Simulation summary

Lu$_2$O$_2$Te (space group P$\bar{3}$m1), carriers: electrons, per-atom: 0.02
functional: r2SCAN
r2SCAN superconducting transition temperature at a doping of 0.02 electrons per atom: 6.3 K
superconducting critical temperature T$_c$ at an electron doping of 0.02 per atom (anisotropic theory, r2SCAN): 6.3 K
EPC constant λ at an n-type doping level of 0.02 electrons/atom (r2SCAN): 0.64
Allen-Dynes logarithmic average frequency ω$_{ln}$ for n-type doping of 0.02 carriers per atom, calculated with r2SCAN: 21.9 meV

full-Heusler Co$_2$MnGa
functional: r2SCAN
density: 8.81 g/cm^3
energy relative to competing phases: -1 meV per atom
crystal binding energy relative to isolated atoms: 4.09 eV atom⁻¹
total DOS at the Fermi energy: 0.59 per eV per atom

MgTe (space group R$\bar{3}$m), (01$\bar{1}$5) surface plane
functional: r2SCAN
valence band maximum below the vacuum level: 5.04 eV

IrTe2 (space group Pa-3)
functional: r²SCAN+rVV10
cell volume per atom: 22.6 Å³/atom
experiment: IrTe2 (C2): volume 23.77 Å³/atom (100 K, diffraction)

Rb2PbF6 (space group P-3m1), (0001) surface
functional: r2SCAN
γ$_{surf}$: 0.19 J/m²

Cu$_2$Ag$_2$Sn (space group R$\bar{3}$m)
functional: r²SCAN+rVV10
density: 9.75 g/cm^3
energy relative to competing phases: 96 meV per atom
crystal binding energy relative to isolated atoms: 3.52 eV atom⁻¹
total DOS at the Fermi energy: 0.23 per eV per atom

Cu2SiO3 (space group Cmc21)
functional: r2SCAN
modulus of rigidity (G): 16 GPa
Young's modulus E: 45 GPa

BaW$_6$Br$_{11}$Cl$_3$ (space group R3), (01$\bar{1}$5) surface plane
functional: r2SCAN
γ$_{surf}$: 0.20 J/m²

Ti$_2$N$_2$F (space group C2/m)
functional: r²SCAN+DMFT at 600 K with no U on the anions, paramagnetic, from the conductivity under 0.5 eV
plasma energy ħω_p from σ$_1$(ω) below 0.5 eV in dynamical mean-field theory: 3.41 eV

Mn$_2$Fe$_3$Al$_3$ (space group Cmmm)
functional: r2SCAN
largest atom-resolved magnetic moment: 2.94 μ_B
μ$_{0M}$: 1.44 T
abs(P(E$_F$)): 36 %
energy gain of the FM state over the most stable alternative spin configuration: 45 meV per magnetic atom

CaHgO2 (space group R-3m)
functional: r²SCAN0
remark: without LO-TO splitting
maximum zone-center phonon frequency (no LO-TO splitting): 700 cm-1

Na2TlW2Mo2O12 (space group Cm)
functional: r2SCAN
density: 5.97 g/cm^3
energy relative to competing phases: 102 meV per atom
crystal binding energy relative to isolated atoms: 5.51 eV atom⁻¹

MgGa$_2$SiAs$_4$ (space group I$\bar{4}$2m)
functional: r²SCANh
magnetic moment: 0.00 μ_B/atom

MnTa2Si4N9 (space group P3m1)
functional: r2SCAN
width of the spectral range with hyperbolic behavior: 0.00 eV
C* value in CIELAB colour space: 8
color coordinate L*: 53
redness (a*): -4
b* component in CIE L*a*b* color space: -8
lowest principal plasma energy: 0.03 eV

BaCo$_2$(AsO$_4$)$_2$ (space group R$\bar{3}$)
functional: Boltzmann equation in the hybrid HSE06
HSE06 BTE fraction of phonon thermal conductivity arising from intermode tunneling at room temperature: 18.00 %
phonon ⟨Γ/ω⟩ at room temperature (HSE06, BTE): 3.70 %

WRuB4 (space group P-6m2)
functional: r²SCAN, with independent particles
imaginary part of the film's refractive index at 248 nm: 2.29
n$_{film}$(248 nm): 2.65

beta-MnB
functional: r2SCAN
bulk modulus B$_0$: 272 GPa

La2AuGe3 (space group P-6m2)
functional: r2SCAN
magnetic moment: 0.00 μ_B/atom

WOF$_3$ (space group P2$_1$2$_1$2$_1$)
functional: Boltzmann equation in r²SCAN+U
proportion of κ$_{lat}$ due to intermode phonon tunnelling at room temperature (Boltzmann transport, r²SCAN+U): 10.30 %
mean fractional phonon linewidth ⟨Γ/ω⟩ at room temperature from r²SCAN+U: 2.5 %

ThPa2Te2 (space group I4/mmm)
functional: r²SCAN+rVV10
density: 11.93 g/cm^3
energy relative to competing phases: 280 meV per atom
crystal binding energy relative to isolated atoms: 5.64 eV atom⁻¹
total DOS at the Fermi energy: 1.47 per eV per atom

Y$_2$TaReB$_8$ (space group Pmc2$_1$)
functional: HSE06
computed direct gap E$_g$^dir: 0.23 eV

Lu$_3$Sc$_4$MgIr$_8$ (space group Pmmm)
functional: r2SCAN
bulk modulus B$_0$: 169 GPa

MnPdO$_4$ (space group P2/c)
functional: r²SCAN+U
largest atom-resolved magnetic moment: 2.52 μ_B
μ$_{0M}$: 0.00 T
energy gain of the FM state over the most stable alternative spin configuration: -15 meV per magnetic atom

BeSe (space group P63/mmc)
functional: r²SCAN+rVV10
magnetic moment: 0.00 μ_B/atom